Simulation summary

Compound & Symmetry & Case & Method & Remark & Result & experiment \\
\hline
Sc4Zr2Si3B3Se3 & P-62m & - & r2SCAN & - & bulk modulus B0 133 GPa & - \\
CaVO₃ & P2₁/c & - & r²SCAN+U & - & density ρ 4.29 g cm⁻³; energy relative to competing phases -6 meV per atom & CaVO3 (perovskite type, Pnma): density 4.291 g/cm³ (X-ray cell volume) \\
Na₂SbBr₅ & P-1 & - & r²SCAN+rVV10 & - & volume per atom 30.8 A^3/atom & - \\
CaPbSe₂ & R-3m & - & HSE06 & - & assured HSE06 conduction-band complexity factor 1.1; assured electron density-of-states effective mass (HSE06) 0.25 m0; min[E_CB2(k) − E_CB1(k)] for k near the CBM (HSE06, up to 5 eV) 1.40 eV; heavier-carrier mean m* from HSE06 0.29 m0 & - \\
BaV₂Si₄O₁₂ & C2/m & - & r²SCAN+U & the magnetic order is undecided & net spin moment 0.00 Bohr magnetons per atom & - \\
NbV₂ & Fd-3m & - & PBEsol & - & bulk modulus B0 199 GPa & - \\
antifluorite diberyllium boride & Fm-3m & - & PBEsol & - & volume per atom 7.9 A^3/atom & volume 8.49 Å³/atom (diffraction) \\
ScMo₂C₂H & Imm2 & spin-orbit: if heavy & r²SCAN with the coupling to phonons & - & electronic heat capacity coefficient calculated with r2SCAN, after any correction for spin-orbit interaction 12.44 mJ/(mol K²) & - \\